Calculated properties

YWO₄ (Cmmm) | r²SCAN+U | pressure dependence ∂νi/∂P of the highest-frequency vibration: 5.1 cm-1/GPa | −d ln ω_max/d ln V: 1.17 | lowest mode Grüneisen constant from 50 cm-1 upwards: -9.7 | bulk modulus (K): 190 GPa
orthorhombic W₂C | DFT-r2SCAN | pressure dependence ∂νi/∂P of the highest-frequency vibration: 3.1 cm-1/GPa | −d ln ω_max/d ln V: 1.47 | lowest mode Grüneisen constant from 50 cm-1 upwards: 1.3 | bulk modulus (K): 352 GPa
MgMo₂O₇ (P2₁/c) | DFT-r2SCAN | pressure dependence ∂νi/∂P of the highest-frequency vibration: 2.7 cm-1/GPa | −d ln ω_max/d ln V: 0.07 | bulk modulus (K): 25 GPa
Ba₂Bi₂O₂Te₃ (C2/m) | r²SCAN+rVV10 | pressure dependence ∂νi/∂P of the highest-frequency vibration: 1.2 cm-1/GPa | −d ln ω_max/d ln V: 0.09 | lowest mode Grüneisen constant from 50 cm-1 upwards: 0.08 | bulk modulus (K): 36 GPa
Ge3F8 (P21/c) | r²SCAN+rVV10 | pressure dependence ∂νi/∂P of the highest-frequency vibration: 2.9 cm-1/GPa | −d ln ω_max/d ln V: 0.13 | lowest mode Grüneisen constant from 50 cm-1 upwards: -0.09 | bulk modulus (K): 30 GPa
Mg₃NiO₄ (Cmmm) | r²SCAN+U | pressure dependence ∂νi/∂P of the highest-frequency vibration: 4.0 cm-1/GPa | −d ln ω_max/d ln V: 1.20 | lowest mode Grüneisen constant from 50 cm-1 upwards: 1.01 | bulk modulus (K): 178 GPa
MgSiAsP (I212121) | DFT-r2SCAN | pressure dependence ∂νi/∂P of the highest-frequency vibration: 9.2 cm-1/GPa | −d ln ω_max/d ln V: 1.42 | lowest mode Grüneisen constant from 50 cm-1 upwards: -1.4 | bulk modulus (K): 71 GPa
Fe3Co (Cmmm) | DFT-r2SCAN | pressure dependence ∂νi/∂P of the highest-frequency vibration: 2.7 cm-1/GPa | −d ln ω_max/d ln V: 1.66 | lowest mode Grüneisen constant from 50 cm-1 upwards: 1.46 | bulk modulus (K): 196 GPa
cubic ZnTe | r²SCAN+rVV10 | pressure dependence ∂νi/∂P of the highest-frequency vibration: 5.9 cm-1/GPa | −d ln ω_max/d ln V: 1.72 | lowest mode Grüneisen constant from 50 cm-1 upwards: 1.72 | bulk modulus (K): 52 GPa [measured: bulk modulus 51 GPa (zincblende)]
Heusler Co₂MnSn | DFT-r2SCAN | pressure dependence ∂νi/∂P of the highest-frequency vibration: 2.8 cm-1/GPa | −d ln ω_max/d ln V: 1.92 | lowest mode Grüneisen constant from 50 cm-1 upwards: 1.85 | bulk modulus (K): 172 GPa
ZrTiN₂ (P4/mmm) | DFT-r2SCAN | pressure dependence ∂νi/∂P of the highest-frequency vibration: 3.8 cm-1/GPa | −d ln ω_max/d ln V: 1.80 | lowest mode Grüneisen constant from 50 cm-1 upwards: 1.39 | bulk modulus (K): 271 GPa
Ba4Bi3O10 (I4/mmm) | DFT-r2SCAN | pressure dependence ∂νi/∂P of the highest-frequency vibration: 5.6 cm-1/GPa | −d ln ω_max/d ln V: 1.22 | lowest mode Grüneisen constant from 50 cm-1 upwards: -0.1 | bulk modulus (K): 108 GPa
Ba2LaSbO6 (C2/m) | DFT-r2SCAN | pressure dependence ∂νi/∂P of the highest-frequency vibration: 7.2 cm-1/GPa | −d ln ω_max/d ln V: 1.28 | lowest mode Grüneisen constant from 50 cm-1 upwards: 0.38 | bulk modulus (K): 128 GPa
double perovskite Sr₂CaMoO₆ | DFT-r2SCAN | pressure dependence ∂νi/∂P of the highest-frequency vibration: 5.9 cm-1/GPa | −d ln ω_max/d ln V: 0.94 | lowest mode Grüneisen constant from 50 cm-1 upwards: 0.39 | bulk modulus (K): 126 GPa
MnRhAs (P6̄2m) | DFT-r2SCAN | pressure dependence ∂νi/∂P of the highest-frequency vibration: 4.1 cm-1/GPa | −d ln ω_max/d ln V: 2.31 | lowest mode Grüneisen constant from 50 cm-1 upwards: 1.5 | bulk modulus (K): 146 GPa [measured: bulk modulus 117.2 GPa (high-pressure X-ray diffraction)]
CoZn₁₃ (C2/m) | DFT-r2SCAN | pressure dependence ∂νi/∂P of the highest-frequency vibration: 5.3 cm-1/GPa | −d ln ω_max/d ln V: 2.03 | lowest mode Grüneisen constant from 50 cm-1 upwards: 0.4 | bulk modulus (K): 102 GPa